Simulation summary

ε-TaN [P-62m] was studied in r2SCAN, where its mean atomic volume equals 11.4 Å^3/atom. In experiments on TaN (P-62m), the volume is 11.34 Å³/atom (diffraction).